WS2 (tungsten disulfide), sheet, ε_biax = +0.8% in plane / PET-OMat-S (machine-learned potential) / softest optical mode frequency at q = 0 (negative if unstable): 285.1 1/cm
Li2TaNbO6 in Amm2, at 10 GPa / GGA-PBEsol / average volume per atom: 12 Å3/atom
GaAl2N3 in C222, +2% biaxial strain in the (100) plane / PET-OMat-S (machine-learned potential) / average volume per atom: 11 Å3/atom
BaCaTi2O6 in No. 38 / GGA-PBEsol / computed direct band gap: 2.494 eV
Tl3F2Br in No. 187 / GGA-PBE / softest optical mode frequency at q = 0 (negative if unstable): -34.06 1/cm / mean clamped-ion dielectric constant: 4.655
Sc6BiSb in No. 187 / RPBE / DOS within ~0.2 eV of EF: 1.386 states/eV per atom
In3AlAs4 in No. 160, biaxial ε∥ = -2.4%, (0001) plane / PBE+D3(BJ) / strain energy: 12.12 meV per atom / average of the two in-plane principal stresses (tension taken as positive): -3.076 GPa
CaMg2AsBi in No. 156 / PET-OMAD-S (machine-learned potential) (remark: without LO-TO splitting) / maximum zone-center phonon frequency (no LO-TO splitting): 253 1/cm
Li2MgPb in No. 194, biaxial ε∥ = -1.2%, (10-10) plane / HSE / computed electronic band gap: 0.0 eV
SiSn in No. 187 / GGA-PBE / average volume per atom: 28 Å3/atom
Zr6NiTe2 in No. 189, biaxial ε∥ = -0.8%, (10-10) plane / LDA / lattice parameter c: 3.606 Å / density ρ: 7.946 g/cm3 / mean NN distance: 2.760 Å / shortest Ni–neighbor distance in the first coordination shell: 2.556 Å / maximum first-shell bond length around nickel: 2.565 Å / out-of-plane strain ε⊥ for the (10-10) orientation: 0.653 %
InB3P4 in No. 215 / revTPSS / computed electronic band gap: 0.0 eV
NiTeSe in No. 156, -1% uniaxial strain parallel to [0001] / PET-OMat-S (machine-learned potential) / average volume per atom: 20 Å3/atom
Tl4O3 in No. 11 / SevenNet-l3i5 (machine-learned potential) (remark: doubtful: it includes the strain energy of another functional's geometry) / formation energy per atom: -0.6 eV per atom
fluorite-type PtGa2 in Fm-3m, +1.6% biaxial strain in the (001) plane / r²SCAN (remark: without LO-TO splitting) / maximum zone-center phonon frequency (no LO-TO splitting): 174 1/cm
In2TeSe in No. 160, P = 8 GPa / r2SCAN+D3(BJ) / lattice parameter along the a axis: 3.962 Å / lattice parameter c: 24.03 Å / density ρ: 6.652 g/cm3 / mean NN distance: 2.653 Å / shortest Se–neighbor distance in the first coordination shell: 2.600 Å / maximum first-shell bond length around selenium: 2.600 Å
Ba2Pt5Pd5 in No. 65 / PET-OMat-S (machine-learned potential) / average volume per atom: 20 Å3/atom
ZnRuPBi in No. 160, same cell size and shape as CdRuPBi / r²SCAN / DOS within ~0.2 eV of EF: 0.652 states/eV per atom / mean magnitude of the group velocity on the Fermi surface: 4.570 10⁵ m/s
Cd7Sb in No. 123 / SCAN / computed electronic band gap: 0.0 eV
MnCr2O4 (manganese chromite) in No. 109 / GGA-PBE / effective mass of electrons: 1.13 m0
Ge (germanium) in No. 148, P = 8 GPa / GFN1-xTB (tight binding) / computed electronic band gap: 0.0 eV
K2HF in No. 123, biaxial ε∥ = +3%, (110) plane / GGA-PBE / mh* (harmonic average over directions): 1.311 m0
Ta3NbO10 in No. 6, P = 20 GPa / GGA-PBEsol / maximum first-shell bond length around oxygen: 2.148 Å / change in cell volume: -7.748 %
AlSb in F-43m, on the lattice of GaSb / GGA-PBEsol / computed direct band gap: 1.665 eV [measured: unstrained AlSb (F-43m): smallest direct gap = 2.22 eV (300 K)]
Sb2Te3 (antimony telluride) in No. 166, P = 4 GPa / PET-MAD-S 1.6+D3(BJ) (machine-learned potential) (remark: without LO-TO splitting) / maximum zone-center phonon frequency (no LO-TO splitting): 186 1/cm [measured: Sb2Te3 (rhombohedral, R-3m) at ambient pressure: highest zone-centre phonon = 165 cm⁻¹ (Raman spectroscopy)]
ZrGeO4 in I-4m2 / GGA-PBE / softest optical mode frequency at q = 0 (negative if unstable): 139.9 1/cm
Sc5FeN6 in No. 164 / GGA-PBEsol (remark: doubtful) / net spin moment: 0.0 μB per atom
SrNb3S6 in No. 160 / r²SCAN (remark: doubtful: it includes the strain energy of another functional's geometry) / formation energy per atom: -1.1 eV per atom
Hf3ZrCN3 in No. 6, +2.4% uniaxial strain parallel to [100] / GGA-PBEsol / maximum first-shell bond length around carbon: 2.283 Å / average transverse strain: -0.412 %
Ta2TiC3 in No. 164, -3.6% uniaxial deformation along [0001], cell otherwise fixed / GGA-PBEsol / DOS within ~0.2 eV of EF: 0.303 states/eV per atom
Ti6CN5 in No. 12, biaxial ε∥ = +2.25%, (100) plane / GFN1-xTB (tight binding) / strain energy: 12.12 meV per atom / average of the two in-plane principal stresses (tension taken as positive): 8.645 GPa
CdHgSTe in No. 156, +1% uniaxial strain parallel to [0001] / PBE+D3(BJ) / softest optical mode frequency at q = 0 (negative if unstable): 19.28 1/cm